DFT results

According to EAM (force field), Mo2Co (Fm-3m) (at 3 GPa) has a volume of 16.8 Å³/atom.
At the PBE level, HfZr2VN4 (Pmm2) (-2.4% uniaxial strain along [010]) shows a magnetic moment of 0.17 μB/atom.
According to PBEsol, Ga4PAs2Sb (R3m) (+1% biaxial strain in the (0001) plane) has a lattice constant a of 4.086 Å, a lattice constant c of 39.50 Å, a density of 5.072 g/cm³, a mean distance to the nearest neighbour of 2.447 Å, a shortest distance from P to its first shell of neighbours of 2.346 Å and a longest distance from P to its first shell of neighbours of 2.456 Å.
According to PBE, HfN<sub>2</sub>Zr (Pmmn) ([010] axis strained uniaxially by -1.5%) has a longest distance from Zr to its first shell of neighbours of 2.304 Å and a mean transverse strain of 0.283 %.
According to PET-OMAD-S (machine-learned potential), BInSb<sub>2</sub> (R3m) has a formation energy of 0.41 eV/atom.
At the PBEsol level, Mg3CdO4 (Pm-3m) (-2% biaxial strain in the (001) plane) shows a lowest optical phonon at the zone centre (negative if imaginary) of 106.3 cm⁻¹, a mean electronic relative permittivity of 3.900, a long-wavelength refractive index (mean over directions) of 1.975 and a birefringence (extraordinary less ordinary index) of 0.015.
At the WC level, MoN<sub>2</sub>Zr (R-3m) shows a density of states within about 0.2 eV of the Fermi level of 0.540 states/eV per atom and a mean Fermi velocity of 4.755 10⁵ m/s.
At the PBE level, InSr<sub>2</sub>Te<sub>5</sub>Y (Cmc2<sub>1</sub>) shows a density of 5.376 g/cm³, a mean distance to the nearest neighbour of 3.012 Å, a lattice constant a of 4.475 Å, a lattice constant b of 20.09 Å, a lattice constant c of 13.98 Å and a mean distance from the Sr site to its 8 nearest neighbours of 3.538 Å.
At the PET-OMat-S (machine-learned potential) level, FePd (R-3m) (remark: without LO-TO splitting) shows a highest zone-center phonon of 237 cm-1.
At the HSE06@PBE level, PbSeTeZn (R3m) shows a theoretical smallest direct gap of 1.296 eV.
According to GW (G0W0 from PBE), 2H-tungsten diselenide (P6<sub>3</sub>/mmc) (-0.75% (0001) biaxial strain) has a theoretical smallest direct gap of 2.064 eV. Experiment gives unstrained WSe2 (2H, P63/mmc) a smallest direct gap of 1.71 eV (77 K, A exciton transition energy, exciton binding not added).
According to PBEsol, CdMg<sub>6</sub>O<sub>8</sub>Zn (P4/mmm) ([001] axis strained uniaxially by +1%) has a volume of 10.1 Å³/atom.
According to PW91, sodium phosphide (Fm-3m) (at the lattice parameters of Na<sub>3</sub>As) (remark: without LO-TO splitting) has a highest zone-center phonon of 165 cm-1.
According to rev-vdW-DF2, FeS<sub>4</sub>Sb<sub>2</sub> (Pnma) (under 3 GPa) (remark: doubtful) has a theoretical smallest direct gap of 0.646 eV.
At the AM05 level, tantalum mononitride (P-62m) shows a volume of 11.2 Å³/atom. When TaN (P-62m) is measured, the volume is 11.34 Å³/atom (diffraction).
According to PBE, V4Ni4B2Si5 (I4/mmm) has a largest spin moment on one atom of 0.000 μB.
At the r2SCAN level, BaGeTi (P4/nmm) (+0.8% (001) biaxial strain) shows a lattice constant a of 4.338 Å, a lattice constant c of 10.53 Å, a density of 4.323 g/cm³, a mean distance to the nearest neighbour of 2.906 Å, a shortest distance from Ti to its first shell of neighbours of 2.619 Å and a longest distance from Ti to its first shell of neighbours of 2.619 Å.
At the PBEsol level, Sc2In2Al3N7 (R3m) (+3% biaxial strain in the (0001) plane, other dimensions held) shows a theoretical band gap of 0.95 eV.
At the LDA level, PtRu$_{3}$GeSi$_{3}$ (Pm, no. 6) shows a volume of 13.8 Å³/atom.
At the HSE06 level, AlBaHSi (P3m1) shows a theoretical smallest direct gap of 1.767 eV.
According to PET-MAD-S 1.6 (machine-learned potential), LaSnZn (Ima2) ([010] axis strained uniaxially by -1.6%) has an energy relative to the unstrained cell of 1.718 meV/atom and a uniaxial stress, positive in tension of -1.310 GPa.
At the PBEsol level, BiPd (Cmc2<sub>1</sub>) shows a density of states within about 0.4 eV of the Fermi level of 0.461 states/eV per atom.
According to PBE, Ta (Im-3m) (at 10 GPa) has a density of states within about 0.2 eV of the Fermi level of 1.281 states/eV per atom, a mean Fermi velocity of 6.245 10⁵ m/s, a Drude plasma energy (mean over directions) of 9.222 eV and a resistivity times mean free path, ρλ (mean over directions) of 4.072 10⁻¹⁶ Ω m². In the lab, Ta (Im-3m) at ambient pressure shows a plasma energy of 7.2 eV (295 K, Drude fit).
According to PBEsol, silicon diselenide (C2) (+1% (001) biaxial strain) has a theoretical band gap of 1.33 eV. Measurements on unstrained SiSe2 (phase not stated) find a band gap of 2.4 eV.
According to MACE-MPA-0 (machine-learned potential), FeNiB2 (Amm2) (+1.2% biaxial strain in the (001) plane) has an energy relative to the unstrained cell of 2.594 meV/atom and a mean in-plane stress, positive in tension of 4.325 GPa.
At the PBE0@PBE level, a nanosheet of Ga<sub>4</sub>S<sub>2</sub>SeTe (ε<sub>biax</sub> = +1% in plane) shows a theoretical smallest direct gap of 2.863 eV.
At the PBE+D3(BJ) level, GaLiSSe (P3m1) shows a density of 3.865 g/cm³, a mean distance to the nearest neighbour of 2.411 Å, a lattice constant a of 3.825 Å, a lattice constant c of 12.73 Å and a mean distance from the Li site to its 4 nearest neighbours of 2.429 Å.
At the r2SCAN level, CHf<sub>2</sub>N<sub>3</sub>Nb<sub>2</sub> (I4/mmm) (under 10 GPa) shows a lattice constant a of 4.447 Å, a mean distance to the nearest neighbour of 2.180 Å and a mean distance from the Hf site to its 6 nearest neighbours of 2.223 Å.
At the PBE+D3 level, BeS<sub>2</sub> (Cccm) shows a hole mass (harmonic mean over directions) of 0.242 m_e.
At the PBE+D3(BJ) level, orthorhombic silicon disulfide (Ibam) shows a longest distance from Si to its first shell of neighbours of 2.140 Å.
According to PBEsol, InCuO (Cmme) has a formation energy of -0.45 eV/atom.
According to PET-MAD-S 1.6 (machine-learned potential), GeSb<sub>7</sub>Zr<sub>4</sub> (Pm) has a formation energy of -0.63 eV/atom.